Compound	Symmetry	System	Method	Result	measured
Cu2BaGeS4	#152	-	GGA-PBEsol	computed E_g^dir 1.062 eV	band gap 2.47 eV (powder)
PbNa2GeSe4	#8	-	HLE17	computed E_g^dir 2.001 eV	-
Cu3N (copper(I) nitride)	#221	ε_biax = +0.8% in the (110) plane	HSE	computed E_g^dir 1.699 eV; energy difference ΔE with respect to the unstrained lattice 0.898 meV atom⁻¹; mean in-plane normal stress in the tension-positive convention 1.286 GPa	Cu3N (Pm-3m): smallest direct gap 1.77 eV (direct Tauc gap, N-rich film sputtered in N2+Ar at 3.5 Pa, surface oxidised, transmission)
HfMo2O8 (hafnium molybdate)	#164	ε_biax = -3.6% in the (0001) plane	r2SCAN+rVV10	computed E_g^dir 3.773 eV	-
ordered Hf0.5Zr0.5STe	#8	ε_biax = +1% in the (100) plane	r2SCAN+D3(BJ)	computed E_g^dir 0.548 eV	-
Hf2PbCaO6	#44	-	B1WC	computed E_g^dir 4.617 eV	-
La2CdSiO6	#148	at the lattice parameters of MgLa2SiO6	HSE	computed E_g^dir 6.210 eV	-
TiSiO4 (titanium orthosilicate)	#65	at the lattice parameters of SnSiO4	revPBE0	computed E_g^dir 3.352 eV	-
Ca3SiO	#74	ε_[010] = -1.2%, uniaxial	HSE	computed E_g^dir 0.480 eV; energy difference ΔE with respect to the unstrained lattice 1.176 meV atom⁻¹; tension-positive uniaxial stress -1.527 GPa	unstrained Ca3SiO (Imma): band gap 0.87 eV (powder, diffuse reflectance)
ScAl2N3	P3m1	at 16 GPa	HSE12	computed E_g^dir 4.700 eV	-
ordered Cs0.5Rb0.5LiHgSe2	#35	-	PBEsol+SOC	computed E_g^dir 1.895 eV	-
GeClBr	#31	-	LDA	computed E_g^dir 2.057 eV	-
Mg4STe3	Cm	+2% biaxial strain in the (001) plane	HSE	computed E_g^dir 2.633 eV	-
NbLaCa2O6	#146	under 16 GPa	RS-DDH	computed E_g^dir 6.139 eV	-
RbLi2Sb	R-3m	-	r²SCAN	computed E_g^dir 0.944 eV	-
ZnInF3	#221	-	evGW@r2SCAN	computed E_g^dir 5.693 eV	-